Calculated properties

AgO<sub>2</sub>Rb (Cmcm, No. 63)
functional: DFT (r2SCAN)
average volume per atom: 21 Å³/atom

KMo3Se3 (P63/m)
functional: r2SCAN+rVV10
average volume per atom: 23 Å³/atom

Sn<sub>3</sub>Y<sub>4</sub> (I-43d, No. 220)
functional: DFT (PBE)
average volume per atom: 29 Å³/atom

IOsSe (P-3m1, No. 164), spin polarization neglected
functional: optB86b-vdW
average volume per atom: 25 Å³/atom

Cl<sub>7</sub>FeNi<sub>2</sub> (P1, No. 1)
functional: r2SCAN+rVV10
average volume per atom: 21 Å³/atom

Sc3NiCuSi (P21/m)
functional: DFT (r2SCAN)
average volume per atom: 18 Å³/atom

CoCuO<sub>2</sub> delafossite
functional: DFT (PBEsol)
average volume per atom: 10 Å³/atom
expt.: volume = 10.05 Å³/atom (diffraction)

Ce2RhPt4Si3 (P4/nmm)
functional: DFT (r2SCAN)
average volume per atom: 18 Å³/atom

BaGe<sub>2</sub>PPt (I4mm, No. 107)
functional: DFT (r2SCAN)
average volume per atom: 21 Å³/atom

LuO<sub>6</sub>Pb<sub>2</sub>Sb (R-3, No. 148)
functional: DFT (r2SCAN)
average volume per atom: 14 Å³/atom

(C<sub>2</sub>H<sub>6</sub>O)(Cl<sub>2</sub>) (C2/c, No. 15)
functional: r2SCAN+D4
average volume per atom: 12 Å³/atom

TiCrH4 (C2/m)
functional: DFT (r2SCAN)
average volume per atom: 7 Å³/atom